Calculated properties

[GGA-PBE] trigonal NaCuCl2 in P3m1: atomic volume = 24.3 A^3/atom
[PET-OMAD-S (machine-learned potential)] monoclinic Ag2CuSn in P21/m: atomic volume = 16.7 A^3/atom
[MACE-MPA-0 (machine-learned potential)] cubic TiCo2Be in Fm-3m: atomic volume = 10.9 A^3/atom
[GGA-PBEsol] cubic K2PdF6 in Fm-3m: atomic volume = 15.6 A^3/atom [lab value: K2PdF6 (P-3m1): volume = 14.68 Å³/atom (diffraction)]
[PET-OMat-S (machine-learned potential)] tetragonal WPO5 in P4/nmm: atomic volume = 12.1 A^3/atom [lab value: WPO5 (Pna21): volume = 13.67 Å³/atom (diffraction)]
[r2SCAN+rVV10] monoclinic ZrSnS4 in P2/m: atomic volume = 23.1 A^3/atom
[GGA-PBE] tetragonal Yb2SO in P4/mmm (remark: doubtful): atomic volume = 18.1 A^3/atom
[GGA-PBEsol] ferruccite (NaBF4) in Cmcm: atomic volume = 12.0 A^3/atom [lab value: volume = 12.11 Å³/atom (diffraction)]
[GGA-PBEsol] NbP in I41md: atomic volume = 15.5 A^3/atom
[SevenNet-l3i5 (machine-learned potential)] β-LiGaO2: atomic volume = 11.2 A^3/atom [lab value: volume = 10.75 Å³/atom (diffraction)]
[PBE+D3] monoclinic La2AlGaO6 in C2/m: atomic volume = 11.5 A^3/atom
[MACE-MPA-0 (machine-learned potential)] monoclinic Cr2TiS4 in C2/m: atomic volume = 17.1 A^3/atom
[PET-OMAD-S (machine-learned potential)] orthorhombic PtNiSi2 in Pmc21: atomic volume = 13.3 A^3/atom
[GGA-PBEsol] PdPt3Ge2Si2 in Pm: atomic volume = 15.5 A^3/atom
[GGA-PBE] tetragonal PbSrTi2O6 in P4/mmm: atomic volume = 12.4 A^3/atom
[GGA-PBEsol] monoclinic CaMg2WO6 in P21/c: atomic volume = 11.5 A^3/atom